Formula, Symmetry, System, Theory, Atomic volume [Å^3/atom], experiment
ordered In0.5Al1.5S0.5Te2.5, Cm, at a pressure of 4.5 GPa, rVV10, 27.4, -
ZnNb5, P4/mmm, -, MS-PBEl, 17.4, -
VRuCoIn, P4mm, -, r2SCAN, 14.3, -
NbLa3O7, Cmcm, -, SevenNet-l3i5 (machine-learned potential), 15.3, volume 15.01 Å³/atom (diffraction)